{"formula": "ScPb2TaO6", "sg": "P4/mbm", "xc": "AM05", "remark": "doubtful", "me* [mₑ]": 0.43}
{"formula": "copper thiochromite (CuCr₂S₄)", "sg": "C2/m", "xc": "SCAN", "remark": "not the ground state; doubtful: it includes the strain energy of another functional's geometry", "E − E(I41/amd) [meV per atom]": 304.8}
{"formula": "Sc3InO", "sg": "Pm-3m", "xc": "DFT-HSE06", "DOS within ~0.2 eV of EF [states/eV per atom]": 0.497}
{"formula": "CoPdSn₆", "sg": "R3̄", "xc": "DFT-r2SCAN", "V/N [Å^3/atom]": 23.7}
{"formula": "Cr₉Ir", "sg": "C2/m", "xc": "DFT-PBEsol", "remark": "doubtful", "average distance from the Cr site to its first coordination shell [angstrom]": 2.594}
{"formula": "Ca₂FeO₆Pb", "sg": "I4/m", "case": "using the Sr₂FePbO₆ cell parameters", "xc": "DFT (LDA)", "total magnetic moment per atom [μB per atom]": 0.28}
{"formula": "Na2MgHgF6", "sg": "R3", "case": "R3 order with 46% unlike pairs", "xc": "rMS-RPBEl", "remark": "doubtful: it includes the strain energy of another functional's geometry", "E_f [eV/atom]": -2.39}
{"formula": "Bi4SSeTe4", "sg": "Cm", "xc": "rVV10", "me* [mₑ]": 0.12}
{"formula": "silyl fluoride (SiH₃F)", "sg": "P2₁/c", "xc": "SCAN", "remark": "doubtful: it includes the strain energy of another functional's geometry", "E_f [eV/atom]": -0.80}
{"formula": "InLaPdPt", "sg": "P6₃mc", "xc": "MACE-MPA-0 (machine-learned potential)", "V/N [Å^3/atom]": 22.7}
{"formula": "CoV₅", "sg": "Cmmm", "xc": "OFR2", "remark": "doubtful: it includes the strain energy of another functional's geometry", "E_f [eV/atom]": -0.11}
{"formula": "CrIn₂Ir₂NiTi₂", "sg": "P4̄m2", "xc": "DFT-PBEsol", "E_f [eV/atom]": -0.36}
{"formula": "Mn3Fe2Co2", "sg": "Fmmm", "case": "at 6 GPa", "xc": "PBEsol+DMFT", "remark": "doubtful: the result may owe much to the strain of another method's geometry", "largest long-lived d-shell local moment in the paramagnetic state [μ_B]": 1.887, "largest instantaneous d-electron local moment [μ_B]": 2.668}
{"formula": "CdPbSn₂Te₄", "sg": "I4/mmm", "xc": "DFT-PBEsol", "V/N [Å^3/atom]": 30.6}
{"formula": "wurtzite CdO", "sg": "P63mc", "case": "+1% uniaxial strain along [11-20]", "xc": "DFT-PBEsol", "mean lateral strain ε_lat [%]": -0.478}
{"formula": "B2 AlIr", "sg": "Pm3̄m", "case": "uniaxially strained by +3% along [110]", "xc": "DFT-r2SCAN", "calculated energy gap [eV]": 0.00}
{"formula": "C₆H₁₀Cl₄N₄Sn", "sg": "P1̄", "case": "P = 2 GPa", "xc": "HSE06+D3", "calculated energy gap [eV]": 2.34}
{"formula": "LaO₁₂Sb₂Sn₂Y", "sg": "P31m", "case": "(0001) plane strained biaxially by +1.5%", "xc": "DFT-HSE06", "calculated energy gap [eV]": 3.33}
{"formula": "C₂Ge₂Nb₃Ti", "sg": "P3m1", "xc": "PET-MAD-S 1.6 (machine-learned potential)", "E_f [eV/atom]": -0.70}
{"formula": "CaTaNO2", "sg": "I4/mcm", "xc": "DFT-PBEsol", "calculated energy gap [eV]": 1.11, "measured": "CaTaNO2 (alloy, Pnma): band gap = 2.44 eV"}
{"formula": "rhombohedral CuLaO₃", "case": "uniaxially strained by +1% along [112̄0]", "xc": "DFT-r2SCAN", "cell length a [angstrom]": 5.473, "c-axis lattice parameter [angstrom]": 13.18, "density ρ [g/cm³]": 7.232, "mean nearest-neighbour distance [angstrom]": 2.050, "distance from lanthanum to the closest atom in its first coordination shell [angstrom]": 2.453, "maximum distance from La to its first-shell neighbors [angstrom]": 2.827, "measured": "unstrained CuLaO3 (R-3c): a = 5.499, c = 13.217 Å (diffraction)"}
{"formula": "ZnHg2S2Se", "sg": "C2", "xc": "DFT-PBEsol", "calculated energy gap [eV]": 0.87}
{"formula": "Mn5Ga2Ge", "sg": "I-4m2", "xc": "HSE12s", "remark": "not the ground state", "calculated energy gap [eV]": 0.00}
{"formula": "V₃W₅", "sg": "Im3̄m", "case": "uniaxially strained by +1.2% along [111]", "xc": "DFT-r2SCAN", "cell length a [angstrom]": 6.206, "density ρ [g/cm³]": 14.90, "mean nearest-neighbour distance [angstrom]": 2.678, "distance from vanadium to the closest atom in its first coordination shell [angstrom]": 2.678, "maximum distance from V to its first-shell neighbors [angstrom]": 2.716, "mean lateral strain ε_lat [%]": -0.418}
{"formula": "A15 tantalum metal", "xc": "MACE-MPA-0 (machine-learned potential)", "V/N [Å^3/atom]": 18.7, "measured": "Ta (P-421m): volume = 18.34 Å³/atom (diffraction)"}
{"formula": "rhombohedral barium bismuthate", "case": "+2.4% shear, axes [0001] and [112̄0]", "xc": "DFT-PBEsol", "DOS within ~0.2 eV of EF [states/eV per atom]": 0.047, "shear stress τ [GPa]": 0.659}
{"formula": "La2RhPdB2N2", "sg": "C2", "xc": "PET-OMat-S (machine-learned potential)", "Voigt–Reuss–Hill shear modulus [GPa]": 62.91, "E_VRH [GPa]": 165.1, "highest Γ-point phonon frequency of the simulation cell [cm^-1]": 1052, "relative energy vs. P4̄m2 ordering [meV per atom]": -5.152, "Poisson's ratio (Hill)": 0.312, "longitudinal sound velocity vl (polycrystalline) [km/s]": 5.455}
{"formula": "BrClIn₂O₂", "sg": "Pmm2", "xc": "DFT (LDA)", "calculated energy gap [eV]": 2.03}
{"formula": "AlBa₄", "sg": "I4/m", "case": "using the Ba₄Ga cell parameters", "xc": "DFT-PBEsol", "C33 [GPa]": 32.34, "C44 [GPa]": 11.96, "Poisson's ratio (Hill)": 0.224, "longitudinal sound velocity vl (polycrystalline) [km/s]": 2.407, "transverse elastic wave velocity in the polycrystal [km/s]": 1.435, "ΘD (elastic) [K]": 131.6}
{"formula": "Hf₄Se₅Te₃", "sg": "Pm", "xc": "DFT-r2SCAN", "⟨dNN⟩ (Hf site, 6-fold coordination) [angstrom]": 2.745}
{"formula": "Au₂GaMg", "sg": "P6₃/mmc", "case": "(112̄0) plane strained biaxially by +1%", "xc": "DFT-r2SCAN", "cell length a [angstrom]": 4.401, "c-axis lattice parameter [angstrom]": 8.786, "density ρ [g/cm³]": 11.11, "mean nearest-neighbour distance [angstrom]": 2.702, "distance from gallium to the closest atom in its first coordination shell [angstrom]": 2.641, "maximum distance from Ga to its first-shell neighbors [angstrom]": 2.672, "measured": "unstrained Au2GaMg (P63/mmc): a = 4.402, c = 8.54 Å (297 K, X-ray diffraction)"}
{"formula": "Co₃Hf₂Si₄", "sg": "P3̄m1", "xc": "PET-OMat-S (machine-learned potential)", "remark": "without LO-TO splitting", "maximum zone-center phonon frequency (no LO-TO splitting) [cm^-1]": 332}